DFT results

Formula; Space group; System; Method; Remark; Result; expt.
MgZnS2; Cm; -; BEEF-vdW; -; formation energy -1.20 eV atom⁻¹; -
SbTe; I4/mmm, No. 139; -; DFT (LDA); without LO-TO splitting; highest phonon wavenumber at q = 0 (without LO–TO splitting) 135 cm⁻¹; -
Na2ThAs2; P-3m1; -; DFT (r2SCAN); doubtful; harmonic average of the effective mass of holes over crystal directions 1.000 m0; -
ilmenite-type magnesium metagermanate; -; uniaxial ε_[0001] = -3%, ε_⊥ = 0; DFT-PBEsol; -; ε(0) 10.3; unstrained MgGeO3 (Pbca): static permittivity 6.8 (polycrystal, microwave dielectric measurement)
In3GaAs3Sb; Pm, No. 6; -; CAM-B3LYP+SOC; -; atomic volume 28.3 Å^3/atom; -
iron tetrafluoride; Cmmm, No. 65; uniaxial ε_[100] = +1.5%, ε_⊥ = 0; MS0; not the ground state; magnetization M 0.00 μB per atom; -
Sc3Co6CdIn2; C2/m, No. 12; -; LDA (VWN); -; density of states within about 0.4 eV of the Fermi energy 0.908 states/eV per atom; -
Cs2SbOF5; I4mm, No. 107; -; DFT (r2SCAN); -; ε(0) 5.5; -
Fe3As2; P-3m1, No. 164; lattice fixed to that of Ru3As2; DFT-PBEsol; doubtful; "mean NN distance 2.399 Å; average distance from the Fe site to the atoms in its nearest-neighbour shell 2.474 Å"; -
Pb3Hf2ZrO9; P3m1, No. 156; -; WC; -; theoretical E_gap 3.04 eV; -
L12 PtPd3; -; (001) biaxial strain, ε_∥ = -3%, ε_⊥ = 0; DFT (LDA); -; softest optical mode frequency at q = 0 (negative if unstable) 163.7 cm⁻¹; -
Ti3TaNb2Mn3Ru3; Cmm2; -; DFT (r2SCAN); -; "density of states within about 0.4 eV of the Fermi energy 0.288 states/eV per atom; max. Γ phonon freq. (computed cell) 345.8 cm⁻¹; enthalpy of mixing ΔH_mix from the P4mm end members TiNbMnRu and TiTaMnRu 0.511 meV/atom"; -
Hf2Pt2ZnHg; C2/m, No. 12; -; DFT-PBEsol; -; theoretical E_gap 0.00 eV; -
Ba2Al4Si3Ge; P-4m2, No. 115; -; DFT (r2SCAN); -; density of states within about 0.2 eV of the Fermi energy 0.330 states/eV per atom; -
WNbGeSi3; Cm, No. 8; -; DFT-PBEsol; -; formation energy -0.43 eV atom⁻¹; -
ZrVNbN3; P3m1, No. 156; -; DFT (r2SCAN); -; "density ρ 7.332 g/cm3; mean NN distance 2.165 Å; cell length a 3.106 Å; c lattice constant 7.511 Å; mean distance between the vanadium site and the 6 closest atoms 2.117 Å"; -
Lu2C3N6; R32, No. 155; -; DFT-PBEsol; -; "softest optical mode frequency at q = 0 (negative if unstable) 68.68 cm⁻¹; ε_∞ (isotropic average) 3.957; directionally averaged long-wavelength refractive index 1.989; Δn (n_e − n_o) 0.652"; -
Y3Pt2Ga; P4/mmm, No. 123; -; PET-OMat-S (machine-learned potential); -; "isotropic shear modulus μ (Hill approximation) 33.34 GPa; VRH Young's modulus 88.82 GPa; elastic modulus C11 135.4 GPa; elastic modulus C12 68.72 GPa; elastic modulus C13 72.18 GPa; elastic modulus C33 103.2 GPa"; -
MgY2SiO6; R-3, No. 148; -; vdW-DF-cx; -; theoretical E_gap 5.18 eV; -
Na2Hf3ZrN6; Cm, No. 8; -; hybrid DFT (HSE06); doubtful: it includes the strain energy of another functional's geometry; enthalpy of mixing ΔH_mix from the P-3m1 end members NaHf2N3 and NaZr2N3 0.219 meV/atom; -
Zn2SnS2Se; P3m1; -; DFT-PBEsol; doubtful; "ε_∞ (isotropic average) 8.673; directionally averaged long-wavelength refractive index 2.945"; -
ScCu4Cd; F-43m; -; DFT (r2SCAN); without LO-TO splitting; highest phonon wavenumber at q = 0 (without LO–TO splitting) 304 cm⁻¹; -
B5N2P2As; I-4m2; -2% uniaxial strain along [001]; DFT (r2SCAN); -; atomic volume 9.5 Å^3/atom; -
Mg2SnGeP4; I-4; -; DFT-PBEsol; doubtful; conduction-band effective mass 0.16 m0; -